DFT results

compound, space group, case, method, remark, result, lab value
antifluorite rubidium selenide, Fm-3m, at 1 GPa, r²SCAN, -, V/N 41 Å3/atom, Rb2Se (Fm-3m) at ambient pressure: volume 42.97 Å³/atom (diffraction)
Ag₂H, P-3m1, -, PBEsol, -, ρλ figure of merit for c-axis transport 10.74 10⁻¹⁶ Ω m², -
wurtzite ZnS, P63mc, -, PW91, -, V/N 21 Å3/atom, volume 19.81 Å³/atom (diffraction)
TiCuAl, I4mm, -, MACE-MPA-0 (machine-learned potential), -, E_form -0.3 eV per atom, -
aluminum antimonide, F-43m, at 8 GPa, HSEsol, -, computed smallest valence-to-conduction band gap at the same k-point 3.344 eV, AlSb (F-43m) at ambient pressure: smallest direct gap 2.22 eV
fcc lanthanum, Fm-3m, ε_biax = -2% in the (001) plane, WC, -, DOS within ~0.2 eV of E_F 1.727 states/eV per atom; avg. Fermi velocity v_F 4.855 10⁵ m/s, -
RhPtAgAl₃, P4mm, -, PW91, -, computed band gap 0.0 eV, -
double perovskite cesium sodium bismuth chloride, -, -, PBEsol, without LO-TO splitting, maximum zone-center phonon frequency (no LO-TO splitting) 277 cm-1, "Cs2NaBiCl6 (Fm-3m): highest zone-centre phonon 286 cm⁻¹ (film, Raman)"
2H delafossite silver indium oxide, -, -, PBEsol, without LO-TO splitting, maximum zone-center phonon frequency (no LO-TO splitting) 639 cm-1, "AgInO2 (3-layer polytype, R-3m): highest zone-centre phonon 614 cm⁻¹ (powder, Raman)"
CaZn2As2, P-3m1, on the lattice of CaZn2P2, revTPSS, -, m_h* (harmonic average over directions) 0.170 m0, -
Li5Mg3, Cmmm, -, PBEsol, -, V/N 20 Å3/atom, -
NaTlO₂, R-3m, -, r²SCAN, -, V/N 13 Å3/atom, -